Computed values

Formula & Symmetry & Case & Method & Remark & Result & measured \\
\hline
Sc2Ti3N4 & P-3m1, #164 & - & PET-OMAD-S (machine-learned potential) & without LO-TO splitting & top optical phonon 604 cm⁻¹ & - \\
K2WOCl5 & I4mm, #107 & keeping the Rb2WOCl5 lattice & r2SCAN & - & lowest optical phonon at the zone centre (negative if imaginary) -43.83 cm⁻¹ & - \\
Ni2C & Pnnm, #58 & - & rMS-RPBEl & - & density of states within about 0.2 eV of the Fermi level 0.239 states/eV per atom & - \\
Y2SiAlC & P4/mmm, #123 & - & HSE06 & - & volume 18.8 Å³ per atom & - \\
Sc4AsSe3 & Cmmm, #65 & - & HSE06 & - & elastic Debye temperature 387.1 K & - \\
MnRh4 & I4/m, #87 & - & PET-OMat-S (machine-learned potential) & not the ground state & energy of formation -0.09 eV per atom & - \\
ZnGa3Al4 & Imm2, #44 & - & LDA & doubtful: it includes the strain energy of another functional's geometry & energy of formation 0.06 eV per atom & - \\
C2ClNO & P-1 & at 6 GPa & DD-RSH-CAM & - & theoretical smallest direct gap 6.029 eV & - \\
SrHgSi & P6_3/mmc, #194 & +1.6% [0001] uniaxial strain & PBEsol & - & lowest optical phonon at the zone centre (negative if imaginary) 47.01 cm⁻¹ & - \\
PdPtAgS3 & C2/m, #12 & - & HSE06 & - & density 7.379 g/cm³; mean distance to the nearest neighbour 2.403 Å; lattice constant a 12.15 Å; lattice constant b 7.020 Å; lattice constant c 5.336 Å; β of the conventional cell 91.92 ° & - \\
Al3B2As5 & R3m & - & SevenNet-l3i5 (machine-learned potential) & - & volume 19.5 Å³ per atom & - \\
HfPdGeSi & Pmn2_1, #31 & - & r2SCAN & - & energy of formation -0.41 eV per atom & - \\
CaNi2As2 & I4/mmm & - & MS-B86bl & doubtful: it includes the strain energy of another functional's geometry & energy of formation -0.67 eV per atom & - \\
SrCaPt2Cd & Imm2 & - & PET-MAD-S 1.6 (machine-learned potential) & - & lowest optical phonon at the zone centre (negative if imaginary) 73.38 cm⁻¹ & - \\
Hg3ZnTe4 & Pm & -3.6% uniaxial strain along [100], other dimensions held & PET-MAD-S 1.6+D3(BJ) (machine-learned potential) & - & energy relative to the unstrained cell 11.12 meV/atom; uniaxial stress, positive in tension -3.057 GPa & - \\
Ba3Au2Zn2As4 & P-3m1, #164 & -1.5% [1-100] uniaxial strain & AM05 & - & theoretical band gap 0.00 eV & - \\
Ga2Al2N3Sb & P3m1, #156 & at 5 GPa & PET-OMat-S (machine-learned potential) & without LO-TO splitting & top optical phonon 692 cm⁻¹ & - \\
Li2SiTeO6 & R3, #146 & - & r2SCAN & - & theoretical band gap 4.38 eV & - \\
CrGa2Se4 & P-3m1, #164 & - & PBEsol+DMFT & - & theoretical band gap 0.00 eV & - \\
ordered Mg0.5Cd0.5Se0.5S0.5 & Cc, #9 & - & r2SCAN+D4 & - & highest zone-centre vibration of the computed cell 351.5 cm⁻¹ & - \\
sinoite (Si2N2O) & - & -1.5% equibiaxial strain in (010) & r2SCAN & - & volume 11.6 Å³ per atom & unstrained Si2N2O (Cmc21): volume 11.70 Å³/atom (diffraction) \\
Ba2RuInO6 & Fm-3m & +1.5% biaxial strain in the (111) plane & B1WC & not the ground state & theoretical band gap 2.08 eV & - \\
ordered PbS0.2Se0.6Te0.2 & R3m, #160 & - & LDA & doubtful & hole mass (harmonic mean over directions) 0.101 m_e & - \\
Ti4C & I4_1/amd, #141 & - & vdW-DF3-opt2 & - & density of states within about 0.2 eV of the Fermi level 1.158 states/eV per atom & - \\
Mg4RhPd2Au & R-3m & -1% uniaxial strain along [0001] & HISS+SOC & - & theoretical band gap 0.00 eV & - \\
Ba2GeTe4 & P2_1/m, #11 & - & LDA & - & theoretical smallest direct gap 0.483 eV & - \\
Ca4ZnCuO6 & C2/m, #12 & - & r2SCAN & - & mean distance from the Ca site to its 7 nearest neighbours 2.461 Å & - \\
LaIr3Pt2 & P6/mmm, #191 & - & TM & - & energy of formation -0.43 eV per atom & - \\
CaFeOS & Cmc2_1, #36 & - & LDA & - & largest spin moment on one atom 2.925 μB & - \\
Ba2CdTe2F2 & P-4m2, #115 & - & PBEsol & without LO-TO splitting & top optical phonon 250 cm⁻¹ & - \\
CsKCdO2 & C2/m & - & MACE-MPA-0 (machine-learned potential) & - & lowest optical phonon at the zone centre (negative if imaginary) 35.28 cm⁻¹ & - \\
SrPdO3 & P6_322, #182 & - & DD-RSH-CAM & - & theoretical band gap 5.00 eV & - \\